Calculated properties

Calculations on AuAgIr2Y4C2 (No. 139) with DFT (r2SCAN) yield a volume of 19.3 Å3/atom. With DFT (r2SCAN), we obtain for Cu4AuHf (No. 216) (+1% biaxial strain in the (001) plane) a volume of 13.8 Å3/atom. With DFT (r2SCAN), we obtain for Sc2PtGa3 (P3m1) a volume of 17.9 Å3/atom. Calculations on Al2Ga3AsSb4 (No. 160) (-0.8% uniaxial strain along [0001]) with MS1 yield a D(E) averaged from about 0.2 eV below to about 0.2 eV above E_F of 0.035 states/eV per atom. Calculations on Ti4PdInC2 (P-6m2) with DFT-LDA yield an E_form of -0.75 eV/atom. With DFT (r2SCAN), we obtain for BaSrCu2S2F2 (P4mm) (+2.4% shear strain between [110] and [001]) (remark: without LO-TO splitting) an ω_max(Γ) of 310 cm-1. With PET-OMat-S (machine-learned potential), we obtain for SnInPdBa (No. 160) an E_form of -0.58 eV/atom. With LDA (VWN), we obtain for Tl2PdCl6 (No. 225) a calculated band gap of 0.98 eV. Calculations on Ca3Na3P2Sb (No. 189) with r2SCAN+D4 (remark: doubtful) yield a static k value of 22.3. Calculations on PdRhLaCa (No. 5) with DFT (r2SCAN) yield a volume of 23.4 Å3/atom. With DFT-LDA, we obtain for B2 ScCu (Pm-3m) a volume of 15.8 Å3/atom. As measured, ScCu (Pm-3m) has a volume of 17.26 Å³/atom (diffraction). Calculations on As2SO (No. 2) with r2SCAN+D3(BJ) (remark: doubtful: the cell and its end members may not have kept one structure) yield a ΔH_mix relative to AsS (C2/m) and AsO (C2/m) of 30.58 meV per atom. Calculations on Cu2Ni (No. 139) (-0.8% uniaxial strain along [110]) with hybrid DFT (HSE06) yield a calculated band gap of 0.00 eV. With MACE-MPA-0 (machine-learned potential), we obtain for AlAu2MgCa (No. 119) an E_form of -0.63 eV/atom. With DFT (PBEsol), we obtain for Ni4PdCo (No. 156) an E_form of 0.06 eV/atom. Calculations on HfSe2Br2 (No. 12) with HSE03+SOC yield a calculated minimum direct energy gap of 1.900 eV. Calculations on GaAl2Zn3Ir6 (No. 71) (+1.2% shear strain between [001] and [010]) with hybrid DFT (HSE06) yield a calculated band gap of 0.00 eV. Calculations on Zn4HfAl (No. 191) with rev-vdW-DF2 yield a D(E) averaged from about 0.2 eV below to about 0.2 eV above E_F of 0.266 states/eV per atom. Calculations on PtSe (No. 160) (+3% biaxial strain in the (0001) plane) with DFT (r2SCAN) yield a D(E) averaged from about 0.2 eV below to about 0.2 eV above E_F of 0.476 states/eV per atom, a strain-induced change in total energy of 18.85 meV per atom and an avg. in-plane stress (+ = tension) of 4.897 GPa. With DFT (PBEsol), we obtain for AlZn2SrSi (No. 5) an a of 5.897 Å, a unit-cell parameter b of 10.93 Å, a c-axis lattice parameter of 4.153 Å, a crystallographic density D_x of 4.772 g/cm3, an average nearest-neighbor distance ⟨d_NN⟩ of 2.645 Å and an Al–neighbour distance averaged over the 4 closest atoms of 2.571 Å. With PET-MAD-S 1.6 (machine-learned potential), we obtain for WGe (No. 129) (remark: without LO-TO splitting) an ω_max(Γ) of 229 cm-1. Calculations on TaSi (P213) with DFT (PBEsol) yield a D(E) averaged from about 0.2 eV below to about 0.2 eV above E_F of 0.331 states/eV per atom, a shear modulus (VRH average) of 105.6 GPa, a VRH Young's modulus of 270.6 GPa, an elastic constant C11 of 379.9 GPa, an elastic constant C12 of 118.5 GPa and an elastic constant C44 of 91.59 GPa. With hybrid DFT (HSE06), we obtain for WMoSc2Mg2O8 (No. 12) (+1.5% uniaxial strain along [010], other dimensions held) (remark: not the ground state) a calculated minimum direct energy gap of 1.934 eV, a maximum spin magnetic moment on a single atom of 1.716 μB, a strain-induced change in total energy of 2.439 meV per atom and a uniaxial stress (tension positive) of 4.412 GPa. With DFT (r2SCAN), we obtain for ErLuV2O8 (I-4) a calculated band gap of 2.77 eV. In the lab, Lu0.5Er0.5VO4 (alloy, I41/amd) shows a band gap of 3.68 eV (diffuse reflectance). Calculations on SnCs2Cl3Br (No. 107) with hybrid DFT (HSE06) yield an electron band mass of 0.28 m₀. Calculations on CdZn3Pd3Ba3Si2 (No. 8) with DFT (r2SCAN) yield a bulk modulus of 52 GPa. With SOGGA, we obtain for InKS2 (No. 166) a frequency of the lowest Γ-point optical mode (negative values denote imaginary frequencies) of 97.56 cm-1. With hybrid DFT (HSE06), we obtain for GaBP2 (P3m1) (+2% uniaxial strain along [1-100], other dimensions held) a calculated band gap of 1.04 eV. Calculations on Zn2Cd2MgS5 (No. 44) (-1% biaxial strain in the (001) plane) with DFT (r2SCAN) yield a volume of 22.2 Å3/atom. With hybrid DFT (HSE06), we obtain for GaAlIn2N2Sb2 (No. 6) a calculated band gap of 0.00 eV. With vdW-DF2, we obtain for ilmenite-type sodium niobium oxide (No. 148) (+2% biaxial strain in the (0001) plane, other dimensions held) a calculated minimum direct energy gap of 3.765 eV. When unstrained NaNbO3 (Pbcm) is measured, the smallest direct gap is 4.45 eV (295 K, spectroscopic ellipsometry). With DFT (PBEsol), we obtain for La2SSeH2 (No. 164) a maximum zone-centre vibrational frequency of the computational cell of 1094 cm-1.